Computed values

We ran GGA-PBEsol on CeRu2Si2 in I4/mmm and found that its E_f is -0.87 eV/atom. As measured, ErPO4 (I41/amd) has a formation enthalpy of -1985 kJ/mol (powder, 298 K, oxide-melt drop solution calorimetry). We ran revPBE+D3 on ErPO4 in I41/amd and found that its E_f is -3.01 eV/atom. As measured, ZrB2 (P6/mmm) has a formation enthalpy of -310 kJ/mol (298 K, vapour pressure). When AlB2-type zirconium diboride in P6/mmm is calculated with r²SCAN, the E_f is -1.07 eV/atom. We ran r2SCAN+D3 on perovskite rubidium cobalt fluoride and found that its E_f is -2.62 eV/atom. We ran PBE0 on AgCd2GaS4 in Pmn21 and found that its E_f is -0.72 eV/atom. We ran optB86b-vdW on delta-erbium(III) sulfide in P2_1/m and found that its E_f is -2.19 eV/atom. As measured, La3S4 (I-43d) has a formation enthalpy of -401 kcal/mol (298 K). We ran GGA-PBEsol on Th3P4-type La3S4 and found that its E_f is -2.24 eV/atom. When Tl2SeO4 (Pnma) is measured, the formation enthalpy is -151 kcal/mol (298 K). When beta-K2SO4-type thallium selenate is calculated with revTPSS (remark: it relaxed far from the starting structure), the E_f is -0.77 eV/atom. Experiment gives HoRh (Pm-3m) a formation enthalpy of -0.904 eV/atom (298 K, high temperature calorimetry). When B2 HoRh is calculated with PBE0, the E_f is -1.12 eV/atom. In the lab, Y5Pb3 (P63/mcm) shows a formation enthalpy of -519 kJ/mol, or -0.672 eV per atom (give or take 0.037, by direct synthesis calorimetry). We ran revPBE+D3 on Y5Pb3 in P6_3/mcm and found that its E_f is -0.64 eV/atom. When SmBiW2O9 in Pnma is calculated with r2SCAN0, the E_f is -2.45 eV/atom. As measured, RhPb (P6/mmm) has a formation enthalpy of -33 kJ/mol (high-temperature direct synthesis calorimetry). When CoSn-type RhPb (r2SCAN-optimized structure) is calculated with RPA, the E_f is -0.13 eV/atom. In the lab, NH4Cl (solid, Pm-3m) shows a formation enthalpy of -315.4 kJ/mol (298 K). When NH4Cl in P-43m is calculated with rev-vdW-DF2, the E_f is -0.64 eV/atom. When CsSbS2 in P2_1/c is calculated with r2SCAN+D3, the E_f is -0.89 eV/atom. We ran PBE+D3 on Cs2W3O9(TeO3) in P6_3 and found that its E_f is -2.04 eV/atom. When AlB2-type holmium diboride is calculated with HSE, the E_f is -0.64 eV/atom. We ran vdW-DF2 on eitelite Na2Mg(CO3)2 and found that its E_f is -2.07 eV/atom. Measurements on Rb2CO3 (P21/c) find a formation enthalpy of -1136 kJ/mol, or -1.9623 eV/atom (298 K). We ran revTPSS on Rb2CO3 in P21/c and found that its E_f is -1.73 eV/atom. When CsSmGeSe4 in P2_12_12_1 is calculated with BEEF-vdW, the E_f is -1.19 eV/atom. As measured, TiSi2 (Fddd) has a formation enthalpy of -160 kJ/mol, or -0.554 eV/atom (mass spectrometry). When C54 titanium disilicide in Fddd is calculated with BEEF-vdW, the E_f is -0.53 eV/atom. When K2Ca(CO3)2 in R-3m is calculated with r2SCANh, the E_f is -2.18 eV/atom. In the lab, SrSO4 (Pnma) shows a formation enthalpy of -1454 kJ/mol (298 K). We ran PBE+D3 on barite-type strontium sulfate and found that its E_f is -2.30 eV/atom. In the lab, CdGeP2 (I-42d) shows a formation enthalpy of -97.2 kJ/mol, or -0.252 eV/atom. We ran GGA-PBEsol on chalcopyrite cadmium germanium phosphide and found that its E_f is -0.10 eV/atom. Experimentally, AgF (Fm-3m) has a formation enthalpy of -206.1 kJ/mol. We ran revTPSS on rock-salt silver fluoride in Fm-3m and found that its E_f is -0.78 eV/atom. In experiments on Cu2O(SO4) (C2/m), the formation enthalpy is -223.8 kcal/mol (single crystal, 298 K). We ran rVV10 on Cu2O(SO4) in C2/m and found that its E_f is -0.99 eV/atom. When L12 PdCu3 is calculated with vdW-DF-cx, the E_f is -0.10 eV/atom. When Fe2P-type Pd2Ge is calculated with HSE, the E_f is -0.69 eV/atom. In the lab, WOF4 (C2/m) shows a formation enthalpy of -333.3 kcal/mol, or -2.409 eV/atom (298 K). We ran vdW-DF2 on tungsten oxytetrafluoride in P-1 and found that its E_f is -2.85 eV/atom. In experiments on ZrPt (Cmcm), the formation enthalpy is -190 kJ/mol. We ran GGA-PBE on ZrPt in Cmcm and found that its E_f is -1.10 eV/atom. We ran HSE on NbAu2 in P6/mmm and found that its E_f is -0.14 eV/atom. In experiments on UB2 (P6/mmm), the formation enthalpy is -0.568 eV/atom (298 K). We ran LAK on AlB2-type uranium diboride and found that its E_f is -0.61 eV/atom. We ran BLYP on BiSbTeSe2 in R3m (remark: it relaxed far from the starting structure) and found that its E_f is -0.26 eV/atom.